[r2SCAN+U] Al3Co2YSi2O12 (space group I4_1/acd, tetragonal): largest atomic magnetic moment = 2.69 μB, magnetization = 0.00 T, lowest energy among non-FM spin configurations, referenced to FM = -1 meV per magnetic atom
[r2SCAN] AgV5 (space group P4/nmm, tetragonal): largest atomic magnetic moment = 1.74 μB, magnetization = 0.00 T, absolute value of the spin polarization at EF = 0.00 %, lowest energy among non-FM spin configurations, referenced to FM = -37.4 meV per magnetic atom
[r2SCAN+rVV10] KZr2Se3S (space group Cmcm): largest atomic magnetic moment = 0.12 μB, magnetization = 0.03 T, absolute value of the spin polarization at EF = 57 %
[r2SCAN] Ti2Zr3Si3 (space group P6_3/mcm, hexagonal): largest atomic magnetic moment = 0.27 μB, magnetization = 0.00 T, absolute value of the spin polarization at EF = 0.00 %, lowest energy among non-FM spin configurations, referenced to FM = -5 meV per magnetic atom
[r2SCAN] CrYTeO6 (space group P-31c, trigonal): largest atomic magnetic moment = 2.39 μB, magnetization = 0.00 T, lowest energy among non-FM spin configurations, referenced to FM = -8 meV per magnetic atom
[r2SCAN+U+rVV10] Mn23O42(AsO4)2 (space group R-3): largest atomic magnetic moment = 4.05 μB, magnetization = 0.89 T, lowest energy among non-FM spin configurations, referenced to FM = 2 meV per magnetic atom
[r2SCAN] Y3Nb6C8 (space group P-31m): largest atomic magnetic moment = 0.11 μB, magnetization = 0.04 T, absolute value of the spin polarization at EF = 8 %
[r2SCAN+rVV10] gadolinium oxyorthosilicate (space group P2_1/c, monoclinic) (remark: the magnetic order is undecided): largest atomic magnetic moment = 6.87 μB, magnetization = 0.00 T, lowest energy among non-FM spin configurations, referenced to FM = -2 meV per magnetic atom
[r2SCAN] thallium nickelate (space group Pnma, orthorhombic): largest atomic magnetic moment = 0.97 μB, magnetization = 0.22 T, absolute value of the spin polarization at EF = 100 %, lowest energy among non-FM spin configurations, referenced to FM = 15 meV per magnetic atom
[r2SCAN+U] Mg3Fe8TiS8O32F8 (space group P1, triclinic) (remark: the magnetic order is undecided): largest atomic magnetic moment = 3.49 μB, magnetization = 0.03 T, lowest energy among non-FM spin configurations, referenced to FM = -15 meV per magnetic atom
[r2SCAN] InMn3B (space group Pm-3m, cubic): largest atomic magnetic moment = 3.20 μB, magnetization = 1.63 T, absolute value of the spin polarization at EF = 25 %, lowest energy among non-FM spin configurations, referenced to FM = 63.3 meV per magnetic atom
[r2SCAN] Sn15MoGe8Si8 (space group C2, monoclinic): largest atomic magnetic moment = 1.31 μB, magnetization = 0.00 T, lowest energy among non-FM spin configurations, referenced to FM = -11.4 meV per magnetic atom
[r2SCAN] Fe3Re3V10Sb2 (space group I4/mmm, tetragonal): largest atomic magnetic moment = 2.44 μB, magnetization = 0.00 T, absolute value of the spin polarization at EF = 0.00 %
[r2SCAN+rVV10] MoSn7AlCd7Cu16Te24Se8 (space group Cm, monoclinic): largest atomic magnetic moment = 1.88 μB, magnetization = 0.02 T
[r2SCAN] ReCu2O5 (space group P-1, triclinic) (remark: the magnetic order is undecided): largest atomic magnetic moment = 0.43 μB, magnetization = 0.11 T, absolute value of the spin polarization at EF = 100 %, lowest energy among non-FM spin configurations, referenced to FM = 0.9 meV per magnetic atom
[r2SCAN] FePt (space group P4/nmm): largest atomic magnetic moment = 3.18 μB, magnetization = 1.45 T, absolute value of the spin polarization at EF = 61 %, lowest energy among non-FM spin configurations, referenced to FM = 8 meV per magnetic atom [observed: FePt (P4/mmm): saturation magnetisation = 1.382 T (bulk); FePt (chemically ordered): ordered moment = 2.8 μB (for Fe, neutron diffraction)]
[r2SCAN] AlLa12Ge8Si3 (space group Amm2, orthorhombic): largest atomic magnetic moment = 0.16 μB, magnetization = 0.00 T, absolute value of the spin polarization at EF = 0.00 %, lowest energy among non-FM spin configurations, referenced to FM = -11 meV per magnetic atom
[r2SCAN] PtMnB (space group Cmcm, orthorhombic): largest atomic magnetic moment = 3.40 μB, magnetization = 0.00 T, absolute value of the spin polarization at EF = 0.00 %, lowest energy among non-FM spin configurations, referenced to FM = -32 meV per magnetic atom
[r2SCAN+U] W8Cu7PbO32 (space group P1, triclinic): largest atomic magnetic moment = 0.74 μB, magnetization = 0.02 T, lowest energy among non-FM spin configurations, referenced to FM = -7 meV per magnetic atom
[r2SCAN] Co23B6 (space group Fm-3m): largest atomic magnetic moment = 2.23 μB, magnetization = 1.44 T, absolute value of the spin polarization at EF = 54 %, lowest energy among non-FM spin configurations, referenced to FM = 23 meV per magnetic atom
[r2SCAN] Y3RhSn2 (space group Pnma) (remark: the magnetic order is undecided): largest atomic magnetic moment = 0.04 μB, magnetization = 0.02 T, absolute value of the spin polarization at EF = 35 %, lowest energy among non-FM spin configurations, referenced to FM = 2 meV per magnetic atom
[HSEsol] Mn23Ba11KBP24 (space group Cm, monoclinic) (remark: the magnetic order is undecided): largest atomic magnetic moment = 4.03 μB, magnetization = 0.05 T
[r2SCAN+U] Fe2Sr2BaO6 (space group I4/mmm, tetragonal): largest atomic magnetic moment = 3.70 μB, magnetization = 0.00 T, lowest energy among non-FM spin configurations, referenced to FM = -190 meV per magnetic atom
[r2SCAN] Ni5Ga2C (space group Cmmm) (remark: the magnetic order is undecided): largest atomic magnetic moment = 0.07 μB, magnetization = 0.01 T, absolute value of the spin polarization at EF = 1 %, lowest energy among non-FM spin configurations, referenced to FM = 0.0 meV per magnetic atom
[r2SCAN] MnTa4Si2P (space group I4/mcm, tetragonal): largest atomic magnetic moment = 2.51 μB, magnetization = 0.00 T, absolute value of the spin polarization at EF = 0.00 %, lowest energy among non-FM spin configurations, referenced to FM = -47.7 meV per magnetic atom
[r2SCAN+rVV10] BiPb3Te4 (space group Pm-3m, cubic) (remark: the magnetic order is undecided): largest atomic magnetic moment = 0.47 μB, magnetization = 0.00 T, absolute value of the spin polarization at EF = 0.00 %
[r2SCAN+rVV10] dizirconium carbide (space group P-3m1, trigonal): largest atomic magnetic moment = 0.08 μB, magnetization = 0.00 T, absolute value of the spin polarization at EF = 0.00 %, lowest energy among non-FM spin configurations, referenced to FM = -13 meV per magnetic atom
[r2SCAN+U] CoMgLa3SrO8 (space group Cm, monoclinic): largest atomic magnetic moment = 1.71 μB, magnetization = 0.12 T
[r2SCAN] Pt2Ni3Co (space group P2/m, monoclinic): largest atomic magnetic moment = 2.12 μB, magnetization = 0.82 T, absolute value of the spin polarization at EF = 59 %, lowest energy among non-FM spin configurations, referenced to FM = 16 meV per magnetic atom
[r2SCAN] Cu3HfTa3O12 (space group R-3) (remark: the magnetic order is undecided): largest atomic magnetic moment = 0.48 μB, magnetization = 0.11 T, absolute value of the spin polarization at EF = 100 %, lowest energy among non-FM spin configurations, referenced to FM = 4 meV per magnetic atom
[r2SCAN+rVV10] Na5Fe4As5O24Se (space group I-4c2, tetragonal): largest atomic magnetic moment = 3.92 μB, magnetization = 0.00 T, lowest energy among non-FM spin configurations, referenced to FM = -19 meV per magnetic atom
[HSE06+D3] copper(II) fluoride (space group Cmc2_1, orthorhombic): largest atomic magnetic moment = 0.81 μB, magnetization = 0.00 T, lowest energy among non-FM spin configurations, referenced to FM = -6 meV per magnetic atom [observed: CuF2 (P21/c): ordered moment = 0.75 μB (for Cu, at 1.9 K, by neutron diffraction, on a powder)]